Computed values

PET-OMAD-S (machine-learned potential) gives TlInB2O6 [R-3] (-2% biaxial strain in the (11-20) plane) a mean atomic volume of 10.8 Å³ per atom.
When unstrained Ba2GeSe4 (P21/m) is measured, the volume is 30.72 Å³/atom (diffraction). DFT (PBEsol) predicts that Ba2GeSe4 [P21/m] (+2% biaxial strain in the (100) plane) has a mean atomic volume of 30.4 Å³ per atom.
BEEF-vdW predicts that Hf2VTe6 [C2/m, No. 12] has a mean atomic volume of 31.6 Å³ per atom.
hybrid DFT (HSE06) predicts that Sc3Hf2N4 [R-3m, No. 166] (-1% strain applied along the [0001] axis) has a mean atomic volume of 12.8 Å³ per atom.
DFT (PBEsol) gives TaNb11 [Immm] a mean atomic volume of 17.5 Å³ per atom.
DFT (PBEsol) gives WMoIrRh [Pmmm] a mean atomic volume of 14.5 Å³ per atom.
MACE-MPA-0 (machine-learned potential) predicts that Sn3GeTe4 [P2/c] has a mean atomic volume of 31.3 Å³ per atom.
Experimentally, BiOF (P4/nmm) has a volume of 14.66 Å³/atom (diffraction). PBEsol+D3(BJ) gives BiOF [P3m1] a mean atomic volume of 16.0 Å³ per atom.